Calculated properties

SnWO5 in I4mm (pressure: 1.5 GPa) was studied in PBEsol, where its V/N equals 18 Å3/atom.
Within r2SCAN, HfZrS2Se2 in P1 (P1 site ordering, fraction of unlike pairs = 50%) is found to have a V/N of 32 Å3/atom.
CaPbTi2O6 in P4/mmm was studied in SevenNet-0+D3(BJ) (machine-learned potential), where its V/N equals 12 Å3/atom.
ordered W0.5Mo0.5 in Ama2 was studied in PBEsol, where its V/N equals 16 Å3/atom.
Na2PtO2 in Immm (uniaxial [001] strain of +1.5%) was studied in PET-OMAD-S (machine-learned potential), where its V/N equals 14 Å3/atom. Measurements on unstrained Na2PtO2 (Immm) find a volume of 13.71 Å³/atom (diffraction).
Within PBE, roaldite (tetrairon nitride) (AFM, alternating (111) planes) is found to have a V/N of 11 Å3/atom. When Fe4N (P-43m) is measured, the volume is 10.89 Å³/atom (diffraction).
α-quartz silica (uniaxial [0001] strain of -1.2%) was studied in BKS (force field), where its V/N equals 13 Å3/atom. When unstrained SiO2 (P3221) is measured, the volume is 12.54 Å³/atom (diffraction).
Within rev-vdW-DF2, NbWAsP3 in Cm (biaxial ε_∥ = +1.2%, (001) plane) is found to have a V/N of 16 Å3/atom.
cubic aluminum phosphide was studied in MACE-MPA-0 (machine-learned potential), where its V/N equals 21 Å3/atom.
Ba2SrSO6 in Fm-3m was studied in r2SCAN, where its V/N equals 14 Å3/atom.
monoclinic Cu2GeS3 in Cc was studied in LDA, where its V/N equals 17 Å3/atom.
Within r2SCAN, PtAgCuAl in Pmmm is found to have a V/N of 14 Å3/atom.